Computed values

At the HSE06@PBE level, the (11-20) facet of GaAl2PAs2 (space group P3m1) (t_film = 4.0 Å) shows a calculated electronic band gap of 2.60 eV. According to DFT (PBEsol), the (11-20) surface of MgCdSe2 (space group P3m1) (6.4 Å film) has a calculated electronic band gap of 2.17 eV. According to hybrid DFT (HSE06), the (11-20) facet of MgZn2S3 (space group P3m1) (t_film = 7.7 Å) has a calculated electronic band gap of 3.90 eV. According to r2SCAN+rVV10, HfSnS2Se2 (space group Pm) has a calculated electronic band gap of 0.00 eV. At the DFT (PBE) level, the (10-10) facet of Cs3NbAl2C3 (space group P-62m) (t_film = 5.4 Å) shows a calculated electronic band gap of 0.00 eV. According to PBE+D3, the (11-20) facet of ordered Sn0.25Si0.75C (space group P3m1) (t_film = 8.1 Å) has a calculated electronic band gap of 0.29 eV. At the DFT (PBEsol) level, the (100) facet of tetragonal yttrium oxide fluoride (t_film = 9.5 Å) shows a calculated electronic band gap of 3.73 eV. Measurements on bulk YOF (R-3m) find a band gap of 7.2 eV (powder). According to DFT (PBEsol), ScInAlN3 (space group P3m1) has a calculated electronic band gap of 1.65 eV. At the DFT (r2SCAN) level, BaAu5 (space group P6/mmm) shows a calculated electronic band gap of 0.00 eV. Experiment gives it a band gap of 0 eV (a metal, no gap). According to DFT (PBE), rhombohedral tetraaluminium tricarbide (space group R-3m) has a calculated electronic band gap of 1.28 eV. Experimentally, Al4C3 (R-3m) has a band gap of 3.0 eV (approximate value). According to RPBE+D3, a slab model of the (001) surface of silicon(IV) oxide (SiO2) (~9 Å thick) has a calculated electronic band gap of 4.15 eV. At the HSE06@PBE level, the (10-10) facet of Mg2SnZn3S3Se3 (space group P31m) (t_film = 18.1 Å) shows a calculated electronic band gap of 1.93 eV. At the PW91 level, the (0001) surface of Sc2O3 (space group P-3m1) (16.6 Å film) shows a calculated electronic band gap of 3.72 eV. Experiment gives bulk Sc2O3 (Ia-3) a band gap of 5.7 eV. At the HSE06+D3(BJ) level, the (110) facet of nantokite (copper monochloride) (t_film = 9.6 Å) shows a calculated electronic band gap of 2.70 eV. Experimentally, bulk CuCl (F-43m) has a band gap of 3.4 eV (0 K). According to hybrid DFT (HSE06), ScVAs2Cl2 (space group Pm) has a calculated electronic band gap of 1.08 eV. According to HSEsol, ScInAl2O6 (space group R3) has a calculated electronic band gap of 4.95 eV.